Crystal & Symmetry & System & measured & Functional & Remark & Result \\
\hline
CsLiHfTe₃ (cesium lithium hafnium telluride) & Cmcm, orthorhombic & - & - & HSE06 & - & calculated band gap 1.00 eV \\
KAcO₂ (potassium actinium oxide) & R-3m, rhombohedral & - & - & r2SCAN+rVV10 & - & average volume per atom 19.8 Å^3/atom \\
Mg4Hg3P2 & P-3m1 & wavelength: 532, thickness: 10 & - & PBEsol & - & plasma energy (minimum over polarisation directions) 2.78 eV; R(532 nm) 67 %; plasmonic quality factor −ε1/ε2 at 532 nm 0.57; L* value 86; a* (+ red, − green) 1; colour coordinate b* 3 \\
ZnSnS2 & Pbca & - & - & r2SCAN & - & mass per unit volume 4.17 g/cm^3; cohesive energy Ec 3.35 eV/atom \\
LiScS₂ (lithium scandium sulfide) & R-3m, rhombohedral & - & - & G0W0 from r2SCAN & - & calculated G0W0+SOC direct band gap 4.24 eV; calculated energy difference between the lowest direct and fundamental quasiparticle gaps (G₀W₀ including spin–orbit coupling) 1.12 eV \\
Ac₂CdSe₄ (actinium cadmium selenide) & Fd-3m, cubic & - & - & r2SCAN+rVV10 & - & magnetic moment 0.00 μB/atom \\
chalcopyrite CdSnP2 & I-42d & - & - & LDA & - & magnetic moment 0.00 μB/atom \\
Tm₂ZnGa₃ intermetallic & P3m1, trigonal & - & - & r2SCAN & - & heat of formation -0.66 eV/atom \\
NaCl-type lutetium monoselenide & - & - & volume = 21.67 Å³/atom (diffraction) & r2SCAN & - & average volume per atom 22.0 Å^3/atom \\
H2O & Ibam & - & - & r2SCAN+rVV10 & - & magnetic moment 0.00 μB/atom \\
Y₃Tc₂Si₃ (yttrium technetium silicide) & Cmcm, orthorhombic & - & - & r2SCAN & - & Fermi velocity vF 2.68 10⁵ m/s \\
SrIr₂Ge₂ (strontium iridium germanide) & I4/mmm, tetragonal & - & - & PBEsol & - & electrical resistivity at 300 K 18.1 μΩ cm \\
B2 PdBe & Pm-3m & - & density = 8.54 g/cm³ (X-ray density) & r2SCAN & - & mass per unit volume 8.55 g/cm^3; decomposition energy ΔEd (compound minus competing phases) -42 meV atom⁻¹; DOS at EF 0.46 per eV per atom \\
Lu₂RbO₂F₃ & Cmmm, orthorhombic & - & - & r2SCAN & without LO-TO splitting & ω_max(Γ) 504 cm-1 \\
PbAg₃SeI₃ & R3m, rhombohedral & - & - & HSE06 & - & calculated minimum vertical gap between the valence and conduction bands 1.64 eV \\
Mg₂SbI & R-3m, rhombohedral & - & - & r2SCAN+rVV10 & - & electron effective mass m* 0.48 m0 \\
BaCu2SnTe4 & Ama2 & - & - & the Wannier-Mott model (on r2SCAN's masses and permittivity) & - & exciton Bohr radius (Wannier-Mott model) 22.3 angstrom; exciton binding energy Eb (Wannier–Mott model) 0.029 eV \\
CaTi2N3 & Pmmn & - & - & r2SCAN & - & average volume per atom 11.7 Å^3/atom \\
Li₂SbAsTe₄ & R-3m, rhombohedral & - & - & HSE06 & - & calculated minimum vertical gap between the valence and conduction bands 1.11 eV \\
PbBrCl₃ & C2/m, monoclinic & - & - & r2SCAN & - & ε_inf 4.43 \\
Li₄I₂Te₂O₆ & P2₁/c, monoclinic & - & - & r2SCAN+rVV10 & - & magnetic moment 0.00 μB/atom \\
MnPtAl₂ intermetallic & I4/mmm, tetragonal & - & - & r2SCAN & - & heat of formation -0.70 eV/atom \\
Ti₃C₂O & P6₃/mmc, hexagonal & - & - & r2SCAN & - & magnetic moment 0.00 μB/atom \\
Li₂PtTe (lithium platinum telluride) & F-43m, cubic & - & - & r2SCAN+rVV10, from the optical spectrum & - & free-carrier plasma frequency ωp 2.02 eV \\